Sr$_{3}$Ru$_{2}$O$_{7}$ (I4/mmm), +1% uniaxial strain along [100] | MACE-MPA-0 (machine-learned potential) | mean atomic volume: 13.5 Å3/atom [experimental value: unstrained Sr3Ru2O7 (I4/mmm): volume = 12.96 Å³/atom (diffraction)]
NbMoS4 (P-3m1), +1.6% biaxial strain in the (0001) plane | r2SCAN+D3(BJ) (remark: doubtful: the average over energy may be far from the value at the Fermi level itself, and can even change the other way) | near-Fermi-level density of states (DOS, window half-width ≈ 0.4 eV): 0.349 states/eV per atom
CuAlCr$_{4}$S$_{8}$ (F$\bar{4}$3m) | DFT (PBEsol) | largest on-site spin moment: 3.041 μB [experimental value: ordered moment = 2.2 μB (for Cr, 2 K, powder neutron diffraction)]
CsSr$_{2}$AsCl$_{2}$ (P$\bar{6}$m2) | DFT (PBEsol) | K$_{0}$: 26 GPa
2H-Si | WC | calculated bandgap energy: 0.31 eV [experimental value: band gap = 1.2 eV (4-layer polytype, optical transmission)]
WZ AlAs, +1% biaxial strain in the (0001) plane | DFT (PBE) | calculated bandgap energy: 1.53 eV [experimental value: unstrained AlAs (F-43m): band gap = 2.16 eV (298 K)]
WSeTe, sheet, -2% biaxial strain in its plane | r2SCAN+D3(BJ) (remark: doubtful) | CBM depth below vacuum: 3.88 eV
HfWAlC (P-6m2), at 4 GPa | DFT (PBEsol) | dilatation ΔV/V: -2.062 %